{"formula": "BaPd(IO3)4", "sg": "#1", "xc": "SCAN", "cell length a [Å]": 5.794, "lattice parameter b [Å]": 7.336, "lattice parameter c [Å]": 8.040, "α [degrees]": 105.32, "β angle [degrees]": 94.04, "γ [degrees]": 112.80}
{"formula": "BiTeI (bismuth telluroiodide)", "sg": "#156", "xc": "HSE06", "cell length a [Å]": 4.381, "lattice parameter c [Å]": 7.719, "experimental value": "a = 4.31, c = 6.83 Å (CdI2 type (C6))"}
{"formula": "C14 HfAl2", "xc": "PBE+D3", "cell length a [Å]": 5.200, "lattice parameter c [Å]": 8.602, "experimental value": "a = 5.25, c = 8.68 Å"}
{"formula": "Cs4Ge(P2Se6)2", "sg": "#29", "xc": "r2SCAN", "cell length a [Å]": 14.726, "lattice parameter b [Å]": 7.750, "lattice parameter c [Å]": 25.006, "experimental value": "a = 14.327, b = 7.62, c = 24.63 Å (293 K, diffraction, on the paper's own axes)"}
{"formula": "PdPb2", "sg": "I4/mcm", "xc": "vdW-DF-cx", "cell length a [Å]": 6.905, "lattice parameter c [Å]": 5.810, "experimental value": "a = 6.849, c = 5.833 Å (CuAl2 type, X-ray diffraction)"}
{"formula": "Sr2SnSe5", "sg": "#18", "xc": "r2SCAN", "cell length a [Å]": 12.169, "lattice parameter b [Å]": 16.726, "lattice parameter c [Å]": 8.695, "experimental value": "a = 12.028, b = 16.541, c = 8.611 Å (293 K, diffraction, on the paper's own axes)"}
{"formula": "rock-salt EuS", "sg": "Fm-3m", "xc": "rVV10", "cell length a [Å]": 5.848, "experimental value": "a = 5.971 Å (NaCl type, 298 K)"}
{"formula": "La3LuSe6", "sg": "#58", "xc": "PBEsol", "cell length a [Å]": 14.534, "lattice parameter b [Å]": 17.471, "lattice parameter c [Å]": 4.133, "experimental value": "a = 14.62, b = 17.574, c = 4.154 Å (193 K, diffraction, on the paper's own axes)"}
{"formula": "Cd2SiO4", "sg": "Fddd", "xc": "r²SCAN+rVV10", "cell length a [Å]": 5.988, "lattice parameter b [Å]": 9.745, "lattice parameter c [Å]": 11.862, "experimental value": "a = 6.011 Å (single crystal, single-crystal X-ray diffraction, on the paper's own axes)"}
{"formula": "Ba6Ge25 clathrate", "xc": "PBE", "cell length a [Å]": 14.790, "experimental value": "a = 14.563 Å (298 K, XRD)"}
{"formula": "Ag2MoI4O14", "sg": "#15", "xc": "HSEsol", "cell length a [Å]": 12.348, "lattice parameter b [Å]": 5.645, "lattice parameter c [Å]": 17.369, "β angle [degrees]": 99.30}
{"formula": "CrCl2", "sg": "Pnnm", "xc": "vdW-DF-cx", "cell length a [Å]": 5.881, "lattice parameter b [Å]": 6.547, "lattice parameter c [Å]": 3.388, "experimental value": "a = 5.974, b = 6.624, c = 3.488 Å (diffraction, on the paper's own axes)"}